DFT results

Q: What does LDA give for N substituting for C in Si2GeC (space group P63mc) (1 in 8)?
A: The density of states within about 0.4 eV of the Fermi level is 0.215 states/eV per atom.

Task: estimate the PBE result for a free-standing 2D crystal of ordered Bi₂Te₀.₅S₂.₅.
Answer: computed band gap 1.04 eV

Q: What does revTPSS give for As₂Fe₂LiNa (space group P4mm, #99)?
A: The density of states within about 0.4 eV of the Fermi level is 0.599 states/eV per atom.

Experiment gives bulk PdTe2 (P-3m1) a band gap of 0 eV (a metal, no gap).
Q: What does LDA give for the (001) surface plane of PdTe₂ (space group Pa-3, #205) (10.0 Å thin film)?
A: The computed band gap is 0.00 eV.